PBE+D3 predicts that BaSrF2Cl2 (space group Imma) (+0.75% uniaxial strain along [001]) has a calculated smallest direct gap of 5.647 eV.
LAK predicts that spinel CdIn2O4 (space group Fd-3m) has a calculated smallest direct gap of 1.823 eV.
HSE06@PBE gives Ga2S2Se (space group Imm2) (+2.4% biaxial strain in the (100) plane, other dimensions held) a calculated smallest direct gap of 1.432 eV.
HSE06@PBE gives TaSbO5 (space group Pm) a calculated smallest direct gap of 3.730 eV.
r2SCANh predicts that ScCuS2 (space group P3m1) (at 1.5 GPa) has a calculated smallest direct gap of 2.478 eV. As measured, ScCuS2 (P3m1) at ambient pressure has a smallest direct gap of 2.3 eV (optical absorption).
HSEsol gives SrCaTi2O6 (space group Cmcm) a calculated smallest direct gap of 3.470 eV.
B3LYP predicts that Sr2HfSnO6 (space group Fm-3m) has a calculated smallest direct gap of 6.161 eV.
GW (G₀W₀@PBE) predicts that Li2TaSbO6 (space group R3) has a calculated smallest direct gap of 5.327 eV.
HSE06+D3(BJ) gives Na3Cl2Br (space group P-6m2) (-3% biaxial strain in the (0001) plane) a calculated smallest direct gap of 5.155 eV.
DFT (PBEsol) predicts that ordered CdSe0.4Te0.6 (space group I-4m2) (at 1 GPa) has a calculated smallest direct gap of 0.623 eV.
r2SCAN meta-GGA predicts that orthorhombic MgSiN2 (space group Pna21) (+2% biaxial strain in the (010) plane, other dimensions held) has a calculated smallest direct gap of 4.786 eV. As measured, MgSiN2 (Pna21) has a smallest direct gap of 6.35 eV (film, optical transmittance).
HSE06@PBE gives H4PF (space group P63mc) a calculated smallest direct gap of 7.421 eV.
r2SCAN meta-GGA predicts that tetragonal rutile SnO2 has a calculated smallest direct gap of 1.768 eV. In the lab, it shows a band gap of 3.6 eV (rutile, single crystal).
DFT-LDA gives CsNbWO6 (space group Imma) (+3% biaxial strain in the (100) plane) a calculated smallest direct gap of 2.787 eV.
HSE06@PBE gives GeO2 (space group Cc) a calculated smallest direct gap of 5.198 eV. When GeO2 (rutile, P42/mnm) is measured, the band gap is 4.68 eV (10 K, optical absorption).
HSE06 hybrid DFT gives ZrSiC2 (space group P3m1) a calculated smallest direct gap of 1.916 eV.
DFT (PBE) gives ordered Ge0.2Si0.8C (space group Cm) (+3% uniaxial strain along [010], other dimensions held) a calculated smallest direct gap of 2.054 eV.
r2SCAN+rVV10 gives 2H-WSSe (space group P63mc) a calculated smallest direct gap of 1.843 eV. As measured, WSSe (alloy, P63/mmc) has an optical gap of 1.77 eV (1 layer, micro-photoluminescence peak).
optB86b-vdW gives 2H-WTe2 a calculated smallest direct gap of 1.013 eV.
DFT (PBEsol) gives Ba3ZrHf2O9 (space group P4/mmm) a calculated smallest direct gap of 3.467 eV.
r2SCAN meta-GGA gives Ga7YP8 (space group P3m1) a calculated smallest direct gap of 1.492 eV.
GLLB-SC gives ordered Si0.25Ge0.75C (space group P-43m) (+1.5% biaxial strain in the (111) plane) a calculated smallest direct gap of 2.700 eV.
HSE06@PBE predicts that SnHfSiO6 (space group P2) (+2% biaxial strain in the (001) plane) has a calculated smallest direct gap of 4.968 eV.
r2SCAN meta-GGA gives Ba2HfPbO6 (space group I4/m) a calculated smallest direct gap of 2.784 eV.
r2SCAN meta-GGA gives NaBiHf2O6 (space group P4/mmm) (at 20 GPa) a calculated smallest direct gap of 3.362 eV.
HSE06@PBE gives CsRbZrCl6 (space group F-43m) (+1.6% uniaxial strain along [110], other dimensions held) a calculated smallest direct gap of 5.375 eV.
HSE06 hybrid DFT predicts that Pb2SnTiO6 (space group P4/mmm) (at 12 GPa) has a calculated smallest direct gap of 3.770 eV.
HSE06@PBE gives Pb7GeO8 (space group Cm) a calculated smallest direct gap of 1.983 eV.
PBE+D3(BJ) predicts that WMoS3Se (space group P3m1) (-0.5% biaxial strain in the (0001) plane) has a calculated smallest direct gap of 1.702 eV.
HSE06@PBE predicts that CaBe3O8 (space group R-3) has a calculated smallest direct gap of 4.669 eV.
HSE06@PBE gives ordered Cd0.5Zn0.5Te (space group P-4m2) (+1.6% uniaxial strain along [001], other dimensions held) a calculated smallest direct gap of 1.369 eV.
DFT (PBEsol) predicts that Hg11Ga4P4Cl16 (space group C2/m) (-1% uniaxial strain along [001]) has a calculated smallest direct gap of 2.621 eV.